Simulation summary

We ran DFT-PBEsol on stishovite (SiO2) (space group P42/mnm) (remark: without LO-TO splitting) and found that its highest phonon wavenumber at q = 0 (without LO–TO splitting) is 926 cm^-1. In the lab, it shows a highest zone-centre phonon of 966.2 cm⁻¹ (Raman).

When alpha-calcium fluoride is calculated with DFT (LDA), the hole effective mass (harmonic mean over directions) is 1.944 mₑ.

We ran DFT-PBEsol on half-Heusler NbRuSb (space group F-43m) and found that its unit-cell edge length a is 6.122 angstrom, its density is 9.140 g cm⁻³, its average nearest-neighbor distance ⟨dNN⟩ is 2.651 angstrom and its mean nearest-neighbour (NN) distance of niobium for a coordination number of 4 is 2.651 angstrom. Measurements on NbRuSb (F-43m) find a = 6.137 Å (experimental value quoted from Evers et al.).

We ran DFT-PBE on rhombohedral GaScN2 (space group R3m) (fixed GaAlN2 cell) (remark: doubtful) and found that its hole effective mass (harmonic mean over directions) is 1.883 mₑ.